DFT results

crystal	symmetry	case	method	remark	result	experiment
Ca<sub>2</sub>Pt<sub>3</sub>O<sub>8</sub> (calcium platinum oxide)	No. 166	-	DFT (PBE)	-	calculated band gap 1.01 eV	-
LiZn	-	(001) film, about 7 Å thick, with Mg for the outermost Li	DFT-LDA	doubtful	DOS near E<sub>F</sub> (about ±0.2 eV) 0.314 states/eV per atom	-
3R-MoTe<sub>2</sub>	-	-	DFT-LDA	-	ΔH<sub>f</sub> -0.31 eV/atom	MoTe2 (P21/m): formation enthalpy -84 kJ/mol, or -0.2902 eV/atom (powder, 298.15 K, quoted from O'Hare and Hope)
ordered Mg<sub>2</sub>Si<sub>0.5</sub>Ge<sub>0.5</sub>(11-20) surface	No. 166	9.0 Å slab	HSE06@PBE	-	ionization potential 4.02 eV	-
C1 Hf1 N2 Ti2	No. 44	neutral missing N atom (VN) (site 2 of 2), 30-atom supercell	r2SCAN meta-GGA	-	DOS near E<sub>F</sub> (about ±0.4 eV) 0.333 states/eV per atom	-
Cl1 Li4 P1(11-20) surface	No. 166	10.5 Å slab	PBE0@PBE	-	EA 2.21 eV	-
ZrO2	Pca21	-	HSE06@PBE	-	calculated band gap 5.82 eV	ZrO2 (phase not stated): band gap 5.8 eV
AgInCuSn	Pmn21	-	SevenNet-l3i5 (machine-learned potential)	-	ΔH<sub>f</sub> 0.06 eV/atom	-
Fe6 Ge3 Si3 Zr1	No. 156	-	MACE-MPA-0 (machine-learned potential)	not the ground state	polycrystalline transverse sound velocity 3.577 km s⁻¹; Debye temperature Θ<sub>D</sub> from the average sound velocity 502.1 K	-
Ge1 Sb2 Se2 Te2	No. 160	nanosheet, 1 monolayer	vdW-DF-C09	doubtful	ionization potential 5.05 eV	-
AuAg9In2	P4/mmm	neutral In-on-Ag antisite (site 2 of 4), 24-atom cell	DFT (PBEsol)	doubtful	DOS near E<sub>F</sub> (about ±0.4 eV) 0.284 states/eV per atom	-
Al6 As5 Sb1	No. 156	Te incorporated on the As sublattice (TeAs) (site 2 of 5), 1/20 substitution	r2SCAN+D3(BJ)	doubtful: it includes the strain energy of another functional's geometry	substitution energy 1.40 eV	-
theta-Al<sub>2</sub>Cu(101) surface	-	9.5 Å slab	PBE+D4	-	electron work function 4.55 eV	-
RbMnTe<sub>2</sub> (rubidium manganese telluride)	No. 119	(100) face, 6.5 Å slab	DFT (PBEsol)	-	surface energy σ 0.41 J/m2	-
Al<sub>2</sub>O<sub>3</sub> (aluminum oxide)	No. 160	(11-20) face, 6.0 Å slab	AM05	-	ionization potential 6.77 eV	-
B1 Ga1 N1 Sb1	No. 156	-	PET-OMAD-S (machine-learned potential)	-	ΔH<sub>f</sub> 0.03 eV/atom	-
Ta-Mo compound TaMo	No. 65	(010) face, 9.2 Å slab	DFT (PBEsol)	-	mean nearest-neighbour distance 2.711 Å; extent of the slab's atomic coordinates along the surface normal 6.924 Å; separation of the closest pair of atoms 2.686 Å	-
stishovite (SiO<sub>2</sub>)	-	-	BKS (force field)	-	average volume per atom 7.6 Å³ per atom	volume 7.77 Å³/atom (diffraction)
Ba2PbAs2O8	P1	-	SevenNet-0 (machine-learned potential)	-	polycrystalline transverse sound velocity 1.818 km s⁻¹; Debye temperature Θ<sub>D</sub> from the average sound velocity 234.7 K	-
Lu-Fe compound LuFe<sub>2</sub>	No. 227	Zn incorporated on the Fe sublattice (ZnFe), 1/16 substitution	DFT (PBE)	-	DOS near E<sub>F</sub> (about ±0.4 eV) 0.873 states/eV per atom; spin polarization ratio near the Fermi energy -19.29 %; largest single-site spin moment (m<sub>max</sub>) 1.968 μB	-
Se2 Te2 W1 Zr1	No. 156	vanadium incorporated on the Zr sublattice, 1/4 substitution	PET-OMat-S (machine-learned potential)	doubtful: it includes the strain energy of another functional's geometry	substitution energy 1.19 eV	-
sinoite (Si<sub>2</sub>N<sub>2</sub>O)	-	(010) face, 5.5 Å slab	DFT (PBE)	-	ionization potential 6.37 eV	-
S1 Se1 W1	No. 8	nanosheet, 2L	vdW-DF-cx	doubtful	EA 4.15 eV	-
ordered GaSe<sub>0.5</sub>S<sub>0.5</sub>	-	neutral S-on-Se antisite (SSe) in a sheet, 36-atom supercell	r2SCAN meta-GGA	doubtful	ionization potential 6.15 eV	-